We ran QSGW with the vertex on InAgTeSe (space group I212121) and found that its fundamental gap from vertex-corrected quasiparticle self-consistent GW is 1.24 eV and its smallest direct gap in vertex-corrected quasiparticle self-consistent GW is 1.24 eV.

We ran r2SCAN+rVV10 on SrSi2 (space group Pnma) and found that its crystallographic density Dx is 3.12 g/cm3, its ΔE vs. competing phases is 43 meV atom⁻¹ and its atomization energy per atom is 4.26 eV/atom. In the lab, SrSi2 (cubic, P4332) shows a density of 3.35 g/cm³.

When Re3Se4Cl (space group P-1) is calculated with r2SCAN+rVV10, the formation energy from the elements is -0.57 eV/atom.

When AgNi3CaB (space group P6/mmm) is calculated with r2SCAN+rVV10, the V/N is 13.4 Å^3/atom.

When eitelite Na2MgC2O6 is calculated with r2SCAN+rVV10, the net spin moment is 0.00 μ_B/atom.

We ran DFT-r2SCAN on cubic Laves phase Cr2Hf and found that its V/N is 15.7 Å^3/atom.

We ran r2SCAN+rVV10 on In2(N2H6)F8·2H2O (space group P-1) and found that its crystallographic density Dx is 3.40 g/cm3, its ΔE vs. competing phases is 36 meV atom⁻¹ and its atomization energy per atom is 3.72 eV/atom.

When TaSc3O7 (space group C2221) is calculated with DFT-r2SCAN, the Wulff shape elongation is 1.25, the equilibrium crystal shape (ECS) flatness is 1.11, the fractional area of the dominant set of symmetry-equivalent faces on the Wulff polyhedron is 52 %, the area-averaged γ of the equilibrium crystal shape (ECS) is 0.93 J/m2, the E_f of a 5 nm nanoparticle is -3.464 eV/atom and the equilibrium crystal shape (ECS) sphericity Ψ is 0.87.

We ran r2SCAN+U on CrGdO4 zircon and found that its V/N is 13.6 Å^3/atom. As measured, it has a volume of 13.66 Å³/atom (diffraction).

We ran r2SCAN+U on V3Rb2O8 (space group P4bm) and found that its energy to create one oxygen vacancy on a crystal facet is 3.85 eV.

We ran r2SCAN with the RPA's correction on a neutral vacant O site (VO) in Ru2BaO6 (space group P-31m) and found that its O vacancy formation energy with RPA correction is 3.05 eV.

When a (130)-oriented surface of Cu5K2Te5 (space group Cmcm) is calculated with DFT-r2SCAN, the γ_surf is 0.26 J/m2.

When MoMg3O6 (space group R3) is calculated with DFT-r2SCAN, the net spin moment is 0.00 μ_B/atom.

We ran DFT-HSE06 on tangeite CaCuVO5H and found that its calculated band-gap energy is 3.66 eV.

We ran r2SCAN+rVV10 on CuZn7 (space group P-6m2) and found that its net spin moment is 0.00 μ_B/atom.

When a (114)-oriented surface of Ir2Hf (space group I41/amd) is calculated with DFT-r2SCAN, the γ_surf is 2.70 J/m2.

We ran DFT-r2SCAN on InPd3Zr8 (space group P4/mmm) and found that its formation energy from the elements is -0.43 eV/atom.

We ran RPBE on a (001)-oriented surface of NiMoB2 (space group Pnma) and found that its RPBE adsorption energy of N is 0.39 eV.

We ran the study of doping limits (r2SCAN, against HSE06's band edges) on Zn3SeS2 (space group Cc) and found that its upper limit of the Fermi level under n-type doping, measured down from the CBM is 0.03 eV and its lowest Fermi level attainable by p-type doping, referenced to the VBM is -0.32 eV.

We ran DFT-r2SCAN on a (001)-oriented surface of Pt7Fe3 (space group C2/m) and found that its γ_surf is 2.00 J/m2.

When SnCd8Ge7P16 (space group I-4) is calculated with r2SCANh, the V/N is 22.7 Å^3/atom.

When BiY4Se2 (space group Cmcm) is calculated with DFT-r2SCAN, the crystallographic density Dx is 6.30 g/cm3, the ΔE vs. competing phases is 20 meV atom⁻¹, the atomization energy per atom is 4.86 eV/atom and the density of states at the Fermi level is 0.45 per eV per atom.

We ran r2SCAN+rVV10 on InCaI3 (space group Cmcm) and found that its formation energy from the elements is -1.30 eV/atom.

When Nb5S2 (space group I4/mmm) is calculated with r2SCAN+rVV10, the net spin moment is 0.00 μ_B/atom.